{"compound": "1T'-TaTe2", "space_group": "C2/m", "system": "+2% uniaxial strain along [100]", "method": "PBE+D3(BJ)", "a-axis lattice constant [Å]": 14.79, "unit-cell edge length b [Å]": 3.586, "lattice constant c [Å]": 9.239, "crystal density [g cm⁻³]": 9.462, "average nearest-neighbor distance [Å]": 2.742, "shortest bond length from Ta to its first coordination sphere [Å]": 2.672, "measured": "TaTe2 (C2/m): a = 14.76, b = 3.63, c = 9.32 Å (X-ray diffraction at room temperature, on the paper's own axes); unstrained TaTe2 (monoclinic, C2/m): density = 9.4 g/cm³ (298 K)"}
{"compound": "orthorhombic GaAl2As3", "space_group": "Cmcm", "system": "at p = 6 GPa", "method": "DFT (PBE)", "a-axis lattice constant [Å]": 4.085, "lattice constant c [Å]": 5.458, "crystal density [g cm⁻³]": 4.580, "average nearest-neighbor distance [Å]": 2.434}
{"compound": "hexagonal iron germanide", "system": "(0001)-layered antiferromagnetic order", "method": "DFT (PBE)", "a-axis lattice constant [Å]": 4.962, "lattice constant c [Å]": 4.054, "crystal density [g cm⁻³]": 7.404, "average nearest-neighbor distance [Å]": 2.481, "measured": "FeGe (hexagonal, P6/mmm): a = 4.997 Å"}
{"compound": "beta-quartz silicon dioxide", "system": "biaxial ε_∥ = +0.5%, (0001) plane", "method": "DFT (PBEsol)", "a-axis lattice constant [Å]": 5.109, "lattice constant c [Å]": 5.529, "crystal density [g cm⁻³]": 2.395, "average nearest-neighbor distance [Å]": 1.618, "shortest bond length from Si to its first coordination sphere [Å]": 1.618, "longest Si bond length in the first coordination shell [Å]": 1.618, "measured": "unstrained SiO2 (β-quartz (high temperature), P6222): a = 4.999, c = 5.457 Å (high-temperature phase); unstrained SiO2 (β-quartz, P6222): density = 2.53 g/cm³"}
{"compound": "monoclinic Co2PtNiGe8", "space_group": "C2/m", "method": "r2SCAN meta-GGA", "a-axis lattice constant [Å]": 13.42, "unit-cell edge length b [Å]": 4.036, "lattice constant c [Å]": 6.998, "crystal density [g cm⁻³]": 8.464, "average nearest-neighbor distance [Å]": 2.430, "conventional unit cell angle β [deg]": 99.60}
{"compound": "Fe2CoPd", "space_group": "P4/mmm", "method": "DFT (PBEsol)", "a-axis lattice constant [Å]": 2.692, "lattice constant c [Å]": 6.663, "crystal density [g cm⁻³]": 9.525, "average nearest-neighbor distance [Å]": 2.476, "shortest bond length from Fe to its first coordination sphere [Å]": 2.419, "longest Fe bond length in the first coordination shell [Å]": 2.984}
{"compound": "La2Ni2Cu4P5", "space_group": "I4/mmm", "method": "DFT (PBE)", "a-axis lattice constant [Å]": 4.039, "lattice constant c [Å]": 24.66}
{"compound": "Ag2MnSiO4", "space_group": "P-3m1", "system": "+1.5% biaxial strain in the (0001) plane", "method": "PBE+D3(BJ)", "a-axis lattice constant [Å]": 2.804, "lattice constant c [Å]": 15.40, "crystal density [g cm⁻³]": 5.745, "average nearest-neighbor distance [Å]": 2.056, "shortest bond length from Si to its first coordination sphere [Å]": 1.844, "longest Si bond length in the first coordination shell [Å]": 1.844}
{"compound": "monoclinic germanium(IV) bromide (GeBr4)", "space_group": "P21/c", "method": "r²SCAN+D3(BJ)", "a-axis lattice constant [Å]": 10.13, "unit-cell edge length b [Å]": 6.745, "lattice constant c [Å]": 10.25, "crystal density [g cm⁻³]": 3.806, "average nearest-neighbor distance [Å]": 2.281, "conventional unit cell angle β [deg]": 102.2, "measured": "a = 10.183, b = 6.779, c = 10.292 Å (single crystal, 93 K, single-crystal X-ray diffraction, on the paper's own axes)"}
{"compound": "monoclinic Hf2TiMoSi2", "space_group": "P21/m", "system": "biaxial ε_∥ = +2.4%, (010) plane", "method": "DFT (PBE)", "a-axis lattice constant [Å]": 7.101, "unit-cell edge length b [Å]": 3.472, "lattice constant c [Å]": 8.442, "crystal density [g cm⁻³]": 8.888, "average nearest-neighbor distance [Å]": 2.627, "shortest bond length from Hf to its first coordination sphere [Å]": 2.746}
{"compound": "C36 NbCo2", "space_group": "P63/mmc", "method": "r2SCAN meta-GGA", "a-axis lattice constant [Å]": 4.718, "lattice constant c [Å]": 15.40, "crystal density [g cm⁻³]": 9.431, "average nearest-neighbor distance [Å]": 2.486, "shortest bond length from Co to its first coordination sphere [Å]": 2.340, "longest Co bond length in the first coordination shell [Å]": 2.379, "measured": "a = 4.74, c = 15.46 Å (C36)"}
{"compound": "rhombohedral YSc2In2N5", "space_group": "R-3m", "system": "under uniaxial strain of +1% in the [1-100] direction", "method": "DFT (PBEsol)", "a-axis lattice constant [Å]": 3.320, "lattice constant c [Å]": 39.26, "crystal density [g cm⁻³]": 6.403, "average nearest-neighbor distance [Å]": 2.296, "shortest bond length from Y to its first coordination sphere [Å]": 2.345, "longest Y bond length in the first coordination shell [Å]": 2.356}
{"compound": "rhombohedral Ni3Fe", "space_group": "R-3m", "system": "biaxial ε_∥ = +1%, (0001) plane", "method": "DFT (PBEsol)", "a-axis lattice constant [Å]": 2.485, "lattice constant c [Å]": 24.05, "crystal density [g cm⁻³]": 8.980, "average nearest-neighbor distance [Å]": 2.464, "shortest bond length from Fe to its first coordination sphere [Å]": 2.463, "longest Fe bond length in the first coordination shell [Å]": 2.485}
{"compound": "monoclinic ordered ZnIn0.5Al1.5O4", "space_group": "Cm", "system": "under uniaxial strain of +2% in the [100] direction", "method": "DFT (PBE)", "a-axis lattice constant [Å]": 17.61, "unit-cell edge length b [Å]": 3.166, "lattice constant c [Å]": 5.516, "crystal density [g cm⁻³]": 4.943, "average nearest-neighbor distance [Å]": 1.937, "shortest bond length from O to its first coordination sphere [Å]": 1.819}
{"compound": "orthorhombic TaNbO5", "space_group": "Cmmm", "method": "r2SCAN meta-GGA", "a-axis lattice constant [Å]": 7.414, "unit-cell edge length b [Å]": 9.581, "lattice constant c [Å]": 7.415, "crystal density [g cm⁻³]": 4.462, "average nearest-neighbor distance [Å]": 1.907}
{"compound": "tetragonal ordered MnSe0.25Te0.75", "space_group": "P4mm", "system": "biaxial ε_∥ = +0.5%, (001) plane", "method": "rev-vdW-DF2", "a-axis lattice constant [Å]": 4.083, "lattice constant c [Å]": 12.00, "crystal density [g cm⁻³]": 5.655, "average nearest-neighbor distance [Å]": 2.589, "shortest bond length from Te to its first coordination sphere [Å]": 2.654, "longest Te bond length in the first coordination shell [Å]": 2.659}
{"compound": "rhombohedral Na4CrNi3O8", "space_group": "R-3m", "method": "PBE+U", "a-axis lattice constant [Å]": 6.197, "lattice constant c [Å]": 14.93}
{"compound": "orthorhombic PbAs2S4", "space_group": "Pnma", "system": "at p = 4 GPa", "method": "DFT (PBE)", "a-axis lattice constant [Å]": 8.847, "unit-cell edge length b [Å]": 3.701, "lattice constant c [Å]": 17.85, "crystal density [g cm⁻³]": 5.514, "average nearest-neighbor distance [Å]": 2.450, "shortest bond length from S to its first coordination sphere [Å]": 2.296, "measured": "PbAs2S4 (Pnma): a = 7.89, b = 4.19, c = 19.62 Å (diffraction, on the paper's own axes); PbAs2S4 (sartorite, P21/c) at ambient pressure: density = 5.05 g/cm³ (measured specific gravity)"}
{"compound": "β-Sn", "space_group": "I41/amd", "system": "+1% biaxial strain in the (110) plane", "method": "DFT (PBEsol)", "a-axis lattice constant [Å]": 5.832, "lattice constant c [Å]": 3.199, "crystal density [g cm⁻³]": 7.247, "average nearest-neighbor distance [Å]": 3.024, "shortest bond length from Sn to its first coordination sphere [Å]": 3.024, "longest Sn bond length in the first coordination shell [Å]": 3.199, "measured": "unstrained Sn (beta, tetragonal, I41/amd): a = 5.831, c = 3.182 Å; unstrained Sn (white tin, I41/amd): density = 7.29 g/cm³ (288 K)"}
{"compound": "tetragonal Ca3PbF8", "space_group": "P4/mmm", "method": "DFT (PBE)", "a-axis lattice constant [Å]": 3.967, "lattice constant c [Å]": 11.39, "crystal density [g cm⁻³]": 4.444, "average nearest-neighbor distance [Å]": 2.419, "shortest bond length from F to its first coordination sphere [Å]": 2.406, "longest F bond length in the first coordination shell [Å]": 2.805}
{"compound": "cubic ZrW2", "space_group": "Fd-3m", "system": "under uniaxial strain of +1.2% in the [111] direction", "method": "DFT (PBEsol)", "a-axis lattice constant [Å]": 7.589, "crystal density [g cm⁻³]": 13.95, "average nearest-neighbor distance [Å]": 2.828, "shortest bond length from W to its first coordination sphere [Å]": 2.669, "longest W bond length in the first coordination shell [Å]": 2.697, "average transverse strain [%]": -0.360, "measured": "unstrained ZrW2 (cubic, Fd-3m): a = 7.625 Å; unstrained ZrW2 (Cu2Mg type, Fd-3m): density = 14.31 g/cm³"}
{"compound": "rhombohedral LaPt2Si", "space_group": "R-3m", "system": "under uniaxial strain of -1% in the [11-20] direction", "method": "DFT (PBEsol)", "a-axis lattice constant [Å]": 4.194, "lattice constant c [Å]": 15.73, "crystal density [g cm⁻³]": 11.66, "average nearest-neighbor distance [Å]": 2.645, "shortest bond length from La to its first coordination sphere [Å]": 3.101, "longest La bond length in the first coordination shell [Å]": 3.570}
{"compound": "monoclinic LiGd2RuO6", "space_group": "P21/c", "method": "PBE+U", "a-axis lattice constant [Å]": 5.372, "unit-cell edge length b [Å]": 5.773, "lattice constant c [Å]": 9.291, "conventional unit cell angle β [deg]": 124.7}
{"compound": "tetragonal Fe2CoNi", "space_group": "P4/mmm", "system": "biaxial ε_∥ = +0.5%, (001) plane", "method": "DFT-LDA", "a-axis lattice constant [Å]": 2.426, "lattice constant c [Å]": 6.853, "crystal density [g cm⁻³]": 9.444, "average nearest-neighbor distance [Å]": 2.406, "shortest bond length from Co to its first coordination sphere [Å]": 2.400, "longest Co bond length in the first coordination shell [Å]": 2.426}